DFT results

Calculations on orthorhombic Ag2SO4 with r²SCAN yield a calculated band gap Eg of 1.65 eV. Experimentally, it has a band gap of 3.86 eV (orthorhombic, powder, 300 K, UV-vis-NIR diffuse reflectance).
Calculations on NaAlP2Se6 in C2 with PET-MAD-S 1.6+D3(BJ) (machine-learned potential) yield an E_form of -0.60 eV/atom.
Calculations on WGe in P2_13 (uniaxially strained by -1.5% along [111]) with SevenNet-l3i5 (machine-learned potential) yield a minimum optical phonon frequency ω_min at the Γ point (imaginary modes negative) of 51.46 cm⁻¹.
With LAK, we obtain for Pd2AuZn3 in P4/mmm (at 5 GPa) a density of states within about 0.2 eV of the Fermi energy of 0.297 states/eV per atom.
Calculations on Bi4As2Se3 in P-3m1 (uniaxially strained by -3% along [1-100]) with SevenNet-l3i5+D3(BJ) (machine-learned potential) yield a strain energy Es of 3.453 meV per atom and an applied uniaxial stress (σ > 0 for tension) of -1.322 GPa.
Calculations on Pt3Rh in Pm-3m (at 4 GPa) with r²SCAN (remark: without LO-TO splitting) yield a maximum zone-center phonon frequency (no LO-TO splitting) of 212 cm⁻¹.
Calculations on Cr3SnGe2 in P6/mmm with HSE12s yield a calculated band gap Eg of 0.00 eV.
Calculations on K2Tl3InCl6 in C2 with GGA-PBEsol yield a mean atomic volume of 31.2 Å³ per atom.
With optB88-vdW, we obtain for TiS2 in P63mc a density of states within about 0.2 eV of the Fermi energy of 0.174 states/eV per atom.
Calculations on ordered In0.5Ga0.5As0.5Sb0.5 in Pmm2 with MACE-MPA-0+D3(BJ) (machine-learned potential) yield a mean atomic volume of 28.5 Å³ per atom.
With r²SCAN, we obtain for LaRu2B2 in I4/mmm a c-axis resistivity scaling figure of merit (ρ0λ) of 42.94 10⁻¹⁶ Ω m².
With HSE, we obtain for Ge4Si in I4/mmm a mean atomic volume of 18.7 Å³ per atom.